CsPr2CuTe4 (space group Cmcm) by DFT (PBE) => volume 36 Å³ per atom
Cs₂FeO₃ (space group Cmcm, no. 63) by r2SCAN+U => volume 19 Å³ per atom
GaMoO₃ (space group R32, no. 155) by r2SCAN+U => volume 11 Å³ per atom
FeAlMoO₄ (space group Imma, no. 74) by r2SCAN+U => volume 11 Å³ per atom
strontium perchlorate (Sr(ClO₄)₂) (space group Fddd, no. 70) by r2SCAN meta-GGA => volume 13 Å³ per atom; vs experiment: Sr(ClO4)2 (Pbca): volume 14.79 Å³/atom (298 K, diffraction)
CoMnSe2 (space group Pmc21) by r2SCAN+rVV10 => volume 23 Å³ per atom
MgNiP (space group Pnma) by DFT (PBE) => volume 14 Å³ per atom
LaMgNi4H7 (space group F-43m) by r2SCAN meta-GGA => volume 9 Å³ per atom